Computed values

[HSE06] Al₃InAs₂P₂ (space group P3m1, #156), -0.5% [112̄0] uniaxial strain: cell length a = 4.008 angstrom, cell length c = 13.19 angstrom, ρ_calc = 3.702 g/cc, mean NN distance = 2.418 angstrom, minimum distance from P to its nearest neighbors = 2.366 angstrom, distance from phosphorus to the furthest atom in its first coordination sphere = 2.501 angstrom
[PBE] V5B2C2 (space group P63/mmc): cell length a = 3.079 angstrom, cell length c = 22.17 angstrom
[r2SCAN] Ge2Si2C (space group Imm2): cell length a = 3.602 angstrom, unit cell dimension b = 3.635 angstrom, cell length c = 25.93 angstrom, ρ_calc = 4.177 g/cc, mean NN distance = 2.170 angstrom, minimum distance from Ge to its nearest neighbors = 2.097 angstrom
[r2SCAN] GaIn₅As₂Sb₄ (space group Cm, #8), +1% (010) biaxial strain: cell length a = 19.65 angstrom, unit cell dimension b = 4.463 angstrom, cell length c = 9.073 angstrom, ρ_calc = 5.492 g/cc, mean NN distance = 2.689 angstrom, minimum distance from As to its nearest neighbors = 2.510 angstrom
[r²SCAN+rVV10] SnZnSSe (space group P6₃mc, #186), -0.5% (0001) biaxial strain: cell length a = 3.906 angstrom, cell length c = 15.74 angstrom, ρ_calc = 4.713 g/cc, mean NN distance = 2.484 angstrom, minimum distance from Sn to its nearest neighbors = 2.613 angstrom, distance from tin to the furthest atom in its first coordination sphere = 2.785 angstrom
[PBEsol] manganese telluride (space group P6₃/mmc, #194), +1% (0001) biaxial strain: cell length a = 4.029 angstrom, ρ_calc = 6.971 g/cc, mean NN distance = 2.793 angstrom, minimum distance from Te to its nearest neighbors = 2.793 angstrom, distance from tellurium to the furthest atom in its first coordination sphere = 2.793 angstrom, ε_zz (z normal to the (0001) plane) = -0.864 % [lab value: unstrained MnTe (hexagonal alpha (NiAs type), P63/mmc): a = 4.148 Å (powder XRD refinement); unstrained MnTe (hexagonal, P63/mmc): density = 6 g/cm³ (298 K)]
[r2SCAN] AuCs₃Ge₄ (space group Pmmn, #59): cell length a = 7.254 angstrom, unit cell dimension b = 13.16 angstrom, cell length c = 6.159 angstrom, ρ_calc = 5.006 g/cc, mean NN distance = 2.968 angstrom, minimum distance from Ge to its nearest neighbors = 2.546 angstrom [lab value: a = 7.179, b = 12.993, c = 6.122 Å (on the paper's own axes)]
[r2SCAN] Ga₄HgAs₄Se (space group R3m, #160): cell length a = 4.046 angstrom, cell length c = 50.54 angstrom, ρ_calc = 5.965 g/cc, mean NN distance = 2.459 angstrom
[HSE06] NaScAg2Cl6 (space group R3), at 3 GPa: cell length a = 6.695 angstrom, cell length c = 17.46 angstrom, ρ_calc = 3.649 g/cc, mean NN distance = 2.512 angstrom, minimum distance from Sc to its nearest neighbors = 2.467 angstrom, distance from scandium to the furthest atom in its first coordination sphere = 2.476 angstrom
[r2SCAN] RuCoZr₂Si₂ (space group C2/m, #12): cell length a = 9.817 angstrom, unit cell dimension b = 3.510 angstrom, cell length c = 5.361 angstrom, ρ_calc = 7.168 g/cc, mean NN distance = 2.474 angstrom, β angle of the conventional unit cell = 91.36 degrees
[HSE06] lead zinc tungstate (space group I4/m, #87): cell length a = 5.619 angstrom, cell length c = 8.115 angstrom, ρ_calc = 9.844 g/cc, mean NN distance = 2.078 angstrom, minimum distance from W to its nearest neighbors = 1.919 angstrom, distance from tungsten to the furthest atom in its first coordination sphere = 1.923 angstrom
[r2SCAN] Ba2WAgO6 (space group C2/m): cell length a = 10.54 angstrom, unit cell dimension b = 5.739 angstrom, cell length c = 5.782 angstrom, ρ_calc = 7.503 g/cc, mean NN distance = 2.102 angstrom, β angle of the conventional unit cell = 123.0 degrees
[HSE06] chalcopyrite zinc tin arsenide, +0.75% (001) biaxial strain: cell length a = 5.923 angstrom, cell length c = 11.70 angstrom, ρ_calc = 5.404 g/cc, mean NN distance = 2.523 angstrom, minimum distance from As to its nearest neighbors = 2.491 angstrom, distance from arsenic to the furthest atom in its first coordination sphere = 2.620 angstrom [lab value: unstrained ZnSnAs2 (chalcopyrite, I-42d): a = 5.851, c = 11.704 Å (298 K), density = 5.53 g/cm³ (pycnometric)]
[PBEsol] Bi₂InAu₂ (space group P2₁/m, #11), +0.8% (100) biaxial strain: cell length a = 5.741 angstrom, unit cell dimension b = 4.551 angstrom, cell length c = 9.882 angstrom, ρ_calc = 11.92 g/cc, mean NN distance = 2.828 angstrom, minimum distance from Au to its nearest neighbors = 2.779 angstrom
[HSE06] ZrLa₂CaO₆ (space group R3̄, #148): cell length a = 5.980 angstrom, cell length c = 14.46 angstrom, ρ_calc = 5.619 g/cc, mean NN distance = 2.169 angstrom
[r2SCAN] Sn₃HfO₈ (space group P2, #3), at a pressure of 12 GPa: cell length a = 4.749 angstrom, unit cell dimension b = 5.586 angstrom, cell length c = 5.127 angstrom, ρ_calc = 8.091 g/cc, mean NN distance = 1.998 angstrom, minimum distance from Sn to its nearest neighbors = 1.986 angstrom